{"formula": "AlAs2Ga2P", "sg": "P3m1", "case": "-0.75% biaxial strain parallel to (0001)", "xc": "PBEsol", "calculated band gap [eV]": 1.08}
{"formula": "CdZn4Se4Te", "sg": "Imm2", "xc": "Stillinger-Weber (force field)", "bulk modulus [GPa]": 65}
{"formula": "AsO8VY2", "sg": "I-4m2", "xc": "SevenNet-l3i5 (machine-learned potential)", "bulk modulus [GPa]": 123}
{"formula": "intermetallic Ba2SrCu6Ga3", "sg": "C2/m", "xc": "LDA", "remark": "doubtful", "density of states within about 0.4 eV of the Fermi level [states/eV per atom]": 0.574}
{"formula": "intermetallic VCu4", "sg": "C2/m", "xc": "PBEsol", "remark": "not the ground state", "density of states within about 0.4 eV of the Fermi level [states/eV per atom]": 0.759, "shear modulus (Hill average) [GPa]": 60.46, "Young's modulus (Hill average) [GPa]": 161.7, "highest zone-centre vibration of the computed cell [cm⁻¹]": 275.5, "largest spin moment on one atom [μB]": 1.222, "Poisson's ratio (Hill average)": 0.337}
{"formula": "CNb4PSb2", "sg": "P-3m1", "xc": "HSE06", "calculated band gap [eV]": 0.00}
{"formula": "intermetallic HfAg5", "sg": "P4/mmm", "case": "-1% biaxial strain parallel to (001)", "xc": "HSEsol", "calculated band gap [eV]": 0.00}
{"formula": "CaN4Si2Zn", "sg": "I-4", "xc": "PBEsol", "remark": "without LO-TO splitting", "highest zone-center phonon [cm⁻¹]": 887}
{"formula": "C4SiTa2W", "sg": "P3m1", "xc": "PBEsol", "elastic constant C33 [GPa]": 403.6, "elastic constant C44 [GPa]": 48.32, "Poisson's ratio (Hill average)": 0.370, "longitudinal speed of sound in a polycrystal [km/s]": 5.543, "transverse speed of sound in a polycrystal [km/s]": 2.515, "elastic Debye temperature [K]": 362.0}
{"formula": "Nb2Ru", "sg": "I4/mmm", "xc": "HSE06", "lowest optical phonon at the zone centre (negative if imaginary) [cm⁻¹]": 157.2}
{"formula": "As4BeGe2Zn", "sg": "I-4", "xc": "PBEsol", "longitudinal speed of sound in a polycrystal [km/s]": 5.088, "transverse speed of sound in a polycrystal [km/s]": 2.994, "elastic Debye temperature [K]": 358.5}
{"formula": "MgPbSSe", "sg": "P1", "xc": "r2SCAN", "lowest optical phonon at the zone centre (negative if imaginary) [cm⁻¹]": 22.46}
{"formula": "intermetallic Hf2Ti2Ru", "sg": "R-3m", "xc": "LDA", "remark": "doubtful: it includes the strain energy of another functional's geometry", "formation energy [eV per atom]": -0.34}
{"formula": "MoSi2-type PdTi2", "xc": "WC", "density of states within about 0.2 eV of the Fermi level [states/eV per atom]": 0.643, "mean Fermi velocity [10⁵ m/s]": 4.039}
{"formula": "nickel copper antimonide (NiCuSb2)", "sg": "P-3m1", "measured": "volume = 18.26 Å³/atom (diffraction)", "xc": "HSE06", "volume [Å³ per atom]": 18.3}
{"formula": "vanadium boride (VB3)", "sg": "C2/m", "xc": "PBEsol", "elastic Debye temperature [K]": 1231}